Computed values

Crystal	Space group	Case	Theory	Remark	Highest-frequency Γ mode without LO–TO splitting [1/cm]	experiment
CaFe2O4-type SrIn2O4	-	-1.6% biaxial strain in the (001) plane	GGA-PBEsol	without LO-TO splitting	586	-
monoclinic TiHfTaGe6	P2	-	r²SCAN	without LO-TO splitting	275	-
trigonal Sn3PtS6Se2	P3m1	-2.4% uniaxial strain along [11-20]	rVV10	without LO-TO splitting	333	-
tetragonal Nb2CuSn	P4/mmm	-	GGA-PBEsol	without LO-TO splitting	257	-
orthorhombic NiSi	Pmmn	-	GGA-PBEsol	without LO-TO splitting	417	NiSi (Pnma): highest zone-centre phonon 398 cm⁻¹ (film, Raman scattering at room temperature)
H4GeNCl3	R3	-	MACE-MPA-0+D3(BJ) (machine-learned potential)	without LO-TO splitting	3267	-
Zr2MoAu	Fm-3m	+3% biaxial strain in the (001) plane, other dimensions held	HSE	without LO-TO splitting	185	-
Ni2AuSn2	P3m1	at 3 GPa	r²SCAN	without LO-TO splitting	248	-
hexagonal CaPt2Zn3	P6/mmm	-	GGA-PBEsol	without LO-TO splitting	251	-
rhombohedral PtZrF6	R-3	-	GGA-PBEsol	without LO-TO splitting	603	-
tetragonal CsNaHgS2	I-4m2	-	PET-OMat-S (machine-learned potential)	without LO-TO splitting	257	-
monoclinic Tl2HfCl2Br4	C2/m	-	r²SCAN	without LO-TO splitting	298	-
rhombohedral Y2SH4	R-3m	-	MACE-MPA-0 (machine-learned potential)	without LO-TO splitting	1181	-
hexagonal Ar	P63/mmc	at 3 GPa	HSE06+D3	without LO-TO splitting	132	-
monoclinic VW2CN2	C2	at 5 GPa	GGA-PBEsol	without LO-TO splitting	746	-
Ga4P2AsSb	P3m1	-	PET-OMat-S (machine-learned potential)	without LO-TO splitting	342	-